Calculated properties

Formula	Symmetry	Case	Theory	Result	measured
TiVP4O14	P1	-	DFT-PBE	cell length a 4.890 angstrom; lattice constant b 6.957 angstrom; c 8.130 angstrom; mass density 2.776 g/cm3; ⟨dNN⟩ 1.576 angstrom; shortest bond length from O to its first coordination sphere 1.519 angstrom	-
alpha-SnO	P4/nmm, tetragonal	+1.5% biaxial strain in the (001) plane	r2SCAN+D3(BJ)-ATM	strain energy 4.451 meV/atom; average in-plane stress (tensile positive) 2.716 GPa	-
VSn2S6	P-3m1	-	rev-vdW-DF2	volume per atom 21 Å^3/atom	-
SiO2	P1, triclinic	-	DFT-r2SCAN	volume per atom 17 Å^3/atom	volume 14.74 Å³/atom (diffraction)
Fe4CoPt3	I4/mmm, tetragonal	-	DFT (LDA)	mean density of states in a window of roughly ±0.2 eV centred on EF 0.905 states/eV per atom; near-EF spin polarization -44.04 %; largest atomic spin magnetic moment 2.741 Bohr magnetons	-
Al2ScN3	P3m1, trigonal	+4.5% uniaxial strain along [1-100], other dimensions held	AM05	orientationally averaged effective hole mass (harmonic average) 2.689 m_0	-
MgS	Fm-3m, cubic	on the lattice of MgSe	DFT-PBE	conduction-band effective mass 0.34 m_0	-
RbCuTiN2	P-4m2, tetragonal	-	DFT-r2SCAN	conduction-band effective mass 0.44 m_0	-